Computed values

Crystal	Space group	Case	Theory	Remark	Result	experimental value
DyNbO4 (dysprosium niobate)	I41/amd	-	MACE-MPA-0 (machine-learned potential)	-	volume 15.1 Å³/atom	-
ordered In0.5Ga0.5S	P-6m2	-	vdW-DF-cx	-	hole mass (harmonic mean over directions) 0.321 m_e	-
cubic PbZrO3	Pm-3m	-	GGA-PBE	without LO-TO splitting	highest zone-center phonon 518 cm-1	-
W2Mo2SeTe7	P3m1	-	rev-vdW-DF2	-	volume 24.8 Å³/atom	-
ScInAl2O6	P-3m1	-	GGA-PBEsol	-	elastic constant C13 143.8 GPa; elastic constant C33 314.8 GPa; elastic constant C44 124.4 GPa; Poisson's ratio (Hill average) 0.292; longitudinal speed of sound in a polycrystal 8.274 km/s; transverse speed of sound in a polycrystal 4.483 km/s	-
Sn4Hf3GeN8	Pm	+0.5% equibiaxial strain in (100)	GGA-PBE	-	electron effective mass 0.47 m_e	-
Mn2CoGaN	P4/mmm	+6.75% shear strain between [100] and [001]	GGA-PBE	-	density of states within about 0.2 eV of the Fermi level 0.869 states/eV per atom; spin polarisation near the Fermi level -4.85 %; largest spin moment on one atom 1.514 μB; energy relative to the unstrained cell 11.99 meV/atom	-
corundum-type Mg4Ta2O9	P-3c1	-1.2% equibiaxial strain in (11-20)	r²SCAN	-	lattice constant a 5.116 Å; lattice constant c 13.86 Å; density 6.312 g/cm³; mean distance to the nearest neighbour 1.956 Å; shortest distance from Ta to its first shell of neighbours 1.899 Å; longest distance from Ta to its first shell of neighbours 2.117 Å	unstrained Mg4Ta2O9 (P-3c1): a = 5.161, c = 14.043 Å
TiVO4	I-4m2	pressurized to 12 GPa	GGA-PBE	-	volume 10.5 Å³/atom	-
ordered Sc0.5Al0.5N	R-3m	+3% [11-20] uniaxial strain	GW (G0W0@PBE)	-	calculated smallest direct gap 3.838 eV	-
Bi2RuAlO6	P4/mmm	-	GGA-PBE	doubtful	density of states within about 0.2 eV of the Fermi level 0.359 states/eV per atom	-
ScIn2GaO6	R3	-	GGA-PBE	doubtful	hole mass (harmonic mean over directions) 1.619 m_e	-
Sn2GeSi	Cm	+1.6% uniaxial strain along [100]	DFT-LDA	-	density of states within about 0.4 eV of the Fermi level 0.073 states/eV per atom	-
Fe2RhCo	P4/mmm	[100]–[001] shear strain: +3.38%	PET-OMat-S (machine-learned potential)	-	energy relative to the unstrained cell 4.766 meV/atom; shear stress 3.611 GPa	-
MgLi2	Fd-3m	-	PET-MAD-S 1.6 (machine-learned potential)	-	lowest optical phonon at the zone centre (negative if imaginary) 100.2 cm⁻¹	-
CdTaVO6	P-1	P-1 chemical order, 67% hetero-pairs	r²SCAN	doubtful: it includes the strain energy of another functional's geometry	energy relative to the Cm order -8.236 meV/atom	-
GeNi2O4	I-42m	on the lattice of GeCu2O4	GGA-PBE	-	largest spin moment on one atom 0.056 μB	unstrained GeNi2O4 (spinel, Fd-3m): ordered moment 2.2 μB (for Ni, neutron diffraction)
MnFePtPd5	Pmmm	-	DFT-LDA	-	magnetic moment 1.06 μB/atom	-
ordered AlP0.5As0.5	P-4m2	-	HSE06@PBE	-	calculated band gap 1.93 eV	-
BiScO3 (bismuth scandate)	R3m	same cell size and shape as BiRuO3	GGA-PBEsol	-	mean distance to the nearest neighbour 2.001 Å; mean distance from the Sc site to its 6 nearest neighbours 2.023 Å	-
Sr2CaTi3O9	Cmmm	-2% [010] uniaxial strain	DFT-LDA	-	volume 11.3 Å³/atom	-
Mg2CdPI2Cl	P4/mmm	+2% uniaxial strain along [001]	GGA-PBE	-	volume 27.3 Å³/atom	-
Rb2PtGe2	P-3m1	-	GGA-PBE	-	lowest optical phonon at the zone centre (negative if imaginary) 14.79 cm⁻¹	-
ZnSn3O4	I4mm	-1% [001] uniaxial strain	PBE+D3(BJ)	-	volume 16.9 Å³/atom	-
ZrHfMo2Si4	Pmm2	-	GGA-PBEsol	-	volume 16.1 Å³/atom	-
Al7P3Sb4	R3m	-	PW91	-	formation energy -0.33 eV/atom	-
LiMnAs	P4/nmm	-0.5% equibiaxial strain in (001)	DFT-LDA	-	density of states within about 0.4 eV of the Fermi level 0.356 states/eV per atom; largest spin moment on one atom 3.181 μB	LiMnAs (P4/nmm): ordered moment 3.72 μB (for Mn, at 1.6 K, by neutron diffraction, on a powder)
Hf3SiO8	P2/m	at 3 GPa	PET-MAD-S 1.6 (machine-learned potential)	-	volume 11.2 Å³/atom	-
AgCrSeTe	R3m	+3% equibiaxial strain in (0001)	GGA-PBE	-	density of states within about 0.2 eV of the Fermi level 0.479 states/eV per atom; mean Fermi velocity 3.250 10⁵ m/s; spin polarisation near the Fermi level 99.72 %; largest spin moment on one atom 2.891 μB	-
tetragonal indium monotelluride	I4/mcm	-	r²SCAN	-	formation energy -0.39 eV/atom	formation enthalpy -17.2 kcal/mol (298 K)
Ti2NbMo3	Cmmm	+2.4% biaxial strain in the (001) plane	MACE-MPA-0 (machine-learned potential)	-	energy relative to the unstrained cell 14.62 meV/atom; mean in-plane stress, positive in tension 5.793 GPa	-
CaSnS2	R-3m	-	GW (G0W0@PBE)	-	calculated band gap 1.85 eV	-